Simulation summary

Lu$_{5}$Tl$_{3}$ (space group P6$_{3}$/mcm, #193), $\mathrm{Va_{Tl}}$ (q = 0), 32-atom host supercell | DFT-HSE06 | density of states N(E) averaged over approximately E$_{F}$ ± 0.4 eV: 0.634 states/eV per atom
ZrSSe (space group Pmn2$_{1}$, #31), two-dimensional structure, layer count 5 | HSE06+D3 (remark: doubtful: the cell may not be fully relaxed) | theoretical electronic band gap: 1.3 eV; vs expt.: ZrSSe (P-3m1): band gap 1.46 eV (single crystal, n-type, approximate)
Ca$_{4}$PtAu (space group C2/c, #15) | DFT-HSE06 | density of states N(E) averaged over approximately E$_{F}$ ± 0.4 eV: 0.472 states/eV per atom
ZrMo$_{2}$VS$_{8}$ (space group Pmm2, #25) | GFN1-xTB (tight binding) (remark: doubtful: it relaxed to a cell whose proportions differ from the given one's by over 8%) | density of states N(E) averaged over approximately E$_{F}$ ± 0.4 eV: 0.787 states/eV per atom
CoCuAl (space group F-43m, #216), $\mathrm{Ni_{Cu}}$, 1 out of 16 | MACE-MPA-0 (machine-learned potential) | energy of substitution: -0.6 eV
CaPtPdGa$_{2}$ (space group I-4m2, #119), $\mathrm{Sn_{Ga}}$, 1 out of 10 | BEEF-vdW | density of states N(E) averaged over approximately E$_{F}$ ± 0.4 eV: 0.501 states/eV per atom
alpha-Ga$_{2}$O$_{3}$, $\mathrm{Hf_{Ga}}$, with 6.25% hafnium | DFT-r2SCAN | lattice parameter a: 5.044 angstrom | cell parameter along the c axis: 13.60 angstrom | mean dopant–neighbour distance over the 6 closest atoms: 2.079 angstrom | relative change in volume per atom: 3.644 %
CaMgBi, thin (100)-oriented layer, thickness ≈ 9 Å, indices referred to the ordered cell, Ba substituted for the outermost Ca | DFT-PBEsol | electron work function: 3.1 eV
BaMoF$_{6}$(11-20) (space group R-3, #148), film thickness 15.9 Å | DFT-HSE06 | largest local spin magnetic moment μ$_{spin}$: 1.279 μ_B
Zr$_{2}$TiNbN$_{4}$ (space group P4mm, #99) | MACE-MPA-0 (machine-learned potential) | ΔH$_{f}$: -1.5 eV/atom
Ca2Pd3Pt3Al4 (space group Cmmm) | DFT-r2SCAN (remark: doubtful) | density of states N(E) averaged over approximately E$_{F}$ ± 0.4 eV: 0.251 states/eV per atom
TiTa$_{2}$Mo$_{6}$ (space group P-31m, #162), $\mathrm{Mn_{Mo}}$, 1 out of 18 | DFT-r2SCAN | density of states N(E) averaged over approximately E$_{F}$ ± 0.4 eV: 0.648 states/eV per atom
beta-GaS (space group P6$_{3}$/mmc, #194), $\mathrm{Mn_{Ga}}$, 1 out of 16 | TASK | cell spin magnetic moment: 4 μ_B | largest local spin magnetic moment μ$_{spin}$: 4.115 μ_B
baddeleyite-type TiO$_{2}$(0 1 0) (space group P2$_{1}$/c, #14), film thickness 9.7 Å | DFT-HSE06 | theoretical lowest direct bandgap: 3.208 eV; vs expt.: bulk TiO2 (anatase, I41/amd): smallest direct gap 3.5 eV
Nb5Se4 (space group I4/m) | DFT-HSE06 | theoretical electronic band gap: 0.0 eV; vs expt.: band gap 0 eV (a metal, no gap)
GaBPSb (space group Cm, #8), $\mathrm{Si_{P}}$ (next to 1 B), 1 out of 6 | DFT-r2SCAN | lattice parameter a: 19.63 angstrom | lattice parameter b: 3.724 angstrom | cell parameter along the c axis: 6.646 angstrom | d$_{avg}$ (doped site to nearest atom): 1.995 angstrom | relative change in volume per atom: 0.356 %
BaSr4Ca (space group Amm2) | DFT-HSE06 | density of states N(E) averaged over approximately E$_{F}$ ± 0.4 eV: 1.258 states/eV per atom | Hill-averaged shear modulus G$_{H}$: 6.69 GPa | modulus of elasticity (Hill average): 16.77 GPa | highest Γ-point phonon frequency of the simulation cell: 101.1 cm-1 | ΔH$_{mix}$ relative to Ba$_{5}$Ca (P-62m) and Sr$_{5}$Ca (P-62m): 3.320 meV/atom | isotropic Poisson ratio (VRH): 0.253
ZrPdSi(10-10) (space group P-62m, #189), film thickness 17.1 Å | PET-OMat-S (machine-learned potential) | surface energy: 2.0 J m-2
WMo$_{2}$O$_{6}$(0 0 1) (space group P4$_{2}$/mnm, #136), film thickness 8.1 Å | DFT-r2SCAN | density of states N(E) averaged over approximately E$_{F}$ ± 0.2 eV: 0.344 states/eV per atom
YZrZn4 (space group F-43m) | DFT-r2SCAN | density of states N(E) averaged over approximately E$_{F}$ ± 0.4 eV: 0.897 states/eV per atom
Mg$_{8}$La(1 1 0) (space group I4/mmm, #139), film thickness 13.6 Å | DFT-PBEsol | surface energy: 0.8 J m-2
Ti$_{5}$Cu$_{3}$ (space group P4/mmm, #123), $\mathrm{Mg_{Ti}}$ (site 2 of 3), 1 out of 20 | DFT-PBEsol | density of states N(E) averaged over approximately E$_{F}$ ± 0.4 eV: 0.996 states/eV per atom
Zr2PdAl3 (space group R-3m) | DFT-r2SCAN | density of states N(E) averaged over approximately E$_{F}$ ± 0.4 eV: 0.804 states/eV per atom
RbGaBiH (space group P3m1), Sn substituting for Bi, 1 in 9 | DFT-HSE06 (remark: doubtful: it includes the strain energy of another functional's geometry) | energy of substitution: 1.1 eV
Co$_{4}$Ni$_{3}$Cu$_{3}$ (space group P3m1, #156), $\mathrm{Pt_{Ni}}$ (site 1 of 3), with 16.7% platinum | DFT-PBEsol | density of states N(E) averaged over approximately E$_{F}$ ± 0.4 eV: 0.971 states/eV per atom | degree of spin polarisation around E$_{F}$: -59.79 % | cell spin magnetic moment: 16.42 μ_B | largest local spin magnetic moment μ$_{spin}$: 1.748 μ_B
LiZnCl$_{3}$, $\mathrm{Va_{Cl}}$ (q = 0) (2-fold site) in a sheet, 40-atom host supercell | DFT-r2SCAN | cell spin magnetic moment: 1 μ_B | largest local spin magnetic moment μ$_{spin}$: 0.107 μ_B
Ag$_{8}$Cu (space group P-1, #2) | DFT-r2SCAN | mean atomic volume: 17 Å^3/atom
Gd$_{3}$YO$_{6}$ (space group R-3, #148) | DFT-HSE06 | theoretical largest E$_{g}$ near the Fermi energy: 5.458 eV | theoretical energy separation between the highest filled and lowest empty states: 5.458 eV | largest local spin magnetic moment μ$_{spin}$: 6.921 μ_B
Cs2SrCdCl6 (space group Fm-3m), neutral Sr interstitial, 30-atom cell, from the pure elements | DFT-PBEsol | defect formation energy: 2.0 eV
AgBi$_{2}$Se$_{3}$Cl (space group P2$_{1}$/m, #11), $\mathrm{I_{Cl}}$, 1 out of 4 | PBEsol+D3 (remark: doubtful: it includes the strain energy of another functional's geometry) | energy of substitution: 0.8 eV
Mg$_{6}$La$_{2}$Ge$_{3}$(10-10) (space group P-62m, #189), film thickness 21.3 Å | LDA+SOC | electron work function: 3.9 eV
Cu$_{7}$Al(11-20) (space group R-3m, #166), film thickness 5.2 Å | DFT-PBEsol (remark: doubtful: the k-mesh, or the interpolation on it, may be too coarse) | density of states N(E) averaged over approximately E$_{F}$ ± 0.2 eV: 0.346 states/eV per atom